Computed values

According to r²SCAN, ZnY6Ag (P-6m2) (on the lattice of MgY6Ag) has a theoretical band gap of 0.00 eV.
At the B3PW91 level, ordered AlP0.5As0.25Sb0.25 (No. 111) (under uniaxial strain of -2.4% in the [110] direction) shows a theoretical band gap of 1.49 eV.
According to PBE0, GaAs has a theoretical band gap of 1.94 eV. In experiments on it, the band gap is 1.42 eV (298 K, direct).
According to PBE+D3, Cd2SeTe (P3m1) (-1.6% biaxial strain in the (0001) plane) has a theoretical band gap of 0.15 eV.
At the LDA level, MoTaS4 (No. 8) (-0.75% isotropic strain within the (100) plane) shows a theoretical band gap of 0.00 eV.
According to HSE06@PBE, In2O3 (Pbcn) has a theoretical band gap of 2.16 eV. As measured, In2O3 (cubic bixbyite, Ia-3) has a band gap of 2.9 eV.
According to HSEsol, ordered Ti0.5Hf0.5O2 (No. 30) has a theoretical band gap of 4.80 eV. In the lab, Ti0.5Hf0.5O2 (orthorhombic, Pbcn) shows an optical gap of 3.42 eV (film, annealed, indirect allowed transition, XPS Hf:Ti 0.38:0.62, optical absorption).
According to r²SCAN, W3TiS4Te4 (Pm) has a theoretical band gap of 0.00 eV.
According to HSE06, SnMg2S3 (No. 71) has a theoretical band gap of 1.42 eV.
According to HSE06@PBE, WSe2 (No. 194) (with the lattice vectors of WS2) has a theoretical band gap of 1.11 eV. Experimentally, unstrained WSe2 (P63/mmc) has a band gap of 1.35 eV (295 K, optical absorption and photoresponse).
According to HSE06@PBE, ordered Cd0.5Mg0.5Te (No. 156) (+1.6% (0001) biaxial strain, out-of-plane dimension fixed) has a theoretical band gap of 2.00 eV.
According to PBEsol0, GaSc2N3 (No. 164) (+2.4% (0001) biaxial strain, out-of-plane dimension fixed) has a theoretical band gap of 2.53 eV.